## Sr2Rh5B4 in Fmmm
DFT (r2SCAN) results
volume: 14.3 Å³ per atom
expt.: volume 14.64 Å³/atom (diffraction)

## V2BC in Cmcm, orthorhombic
DFT (r2SCAN) results
volume: 9.1 Å³ per atom

## SbTeSe4 in P-1, triclinic
r2SCAN+rVV10 results
volume: 32.4 Å³ per atom

## LiRh2As in Fm-3m, cubic
DFT (r2SCAN) results
volume: 12.7 Å³ per atom

## Ni8As2P in C2/m, monoclinic
DFT (r2SCAN) results
volume: 11.4 Å³ per atom

## Ti2AlSi3 in Amm2, orthorhombic
r2SCAN+rVV10 results
volume: 14.4 Å³ per atom

## CuCrZrS4 in Imma
DFT (r2SCAN) results
volume: 18.9 Å³ per atom

## YCu2O4 in C2/c, monoclinic
DFT (r2SCAN) results
volume: 10.8 Å³ per atom

## Be3As2 in Ia-3, no spin
DFT (r2SCAN) results
volume: 14.9 Å³ per atom

## TiMoC2 in R-3m, rhombohedral
DFT (PBEsol) results
volume: 10.0 Å³ per atom

## La2Zn2O5 in Cc, monoclinic
DFT (r2SCAN) results
volume: 14.2 Å³ per atom

## YBiO3 in Cc, monoclinic
DFT (r2SCAN) results
volume: 16.4 Å³ per atom